Computed values

Task: estimate the r2SCAN result for NiCoGe (No. 194).
Answer: mean atomic volume 11.6 Å3/atom

Q: What does PBE give for Zr5Ga2N3 (No. 166)?
A: The mean atomic volume is 15.4 Å3/atom.

Q: What does r2SCAN give for Cr (Im-3m)?
A: The mean atomic volume is 13.0 Å3/atom.
Experiment gives it a volume of 11.99 Å³/atom (diffraction).

Task: estimate the r2SCAN result for PtTi6Ge (No. 210).
Answer: mean atomic volume 15.9 Å3/atom

Q: What does r2SCAN give for SnAu3 (No. 59)?
A: The mean atomic volume is 19.2 Å3/atom.

Task: estimate the vdW-DF-cx result for Tl3SeF (R3c).
Answer: mean atomic volume 27.5 Å3/atom

Q: What does PBE give for PdLaKO3 (No. 12)?
A: The mean atomic volume is 16.6 Å3/atom.
In the lab, it shows a volume of 15.97 Å³/atom (294 K, diffraction).

Task: estimate the r2SCAN result for KSbF6 (R-3).
Answer: mean atomic volume 14.9 Å3/atom

Q: What does r2SCAN give for NiHf2 (No. 62)?
A: The mean atomic volume is 18.2 Å3/atom.
In the lab, NiHf2 (I4/mcm) shows a volume of 17.95 Å³/atom (diffraction).

Q: What does r2SCAN give for Tl2Ca8O9 (R-3m)?
A: The mean atomic volume is 15.3 Å3/atom.

Q: What does PBE give for Au4IrHf5 (No. 85)?
A: The mean atomic volume is 19.5 Å3/atom.

Task: estimate the PBE result for RhTa4B4 (No. 12).
Answer: mean atomic volume 11.7 Å3/atom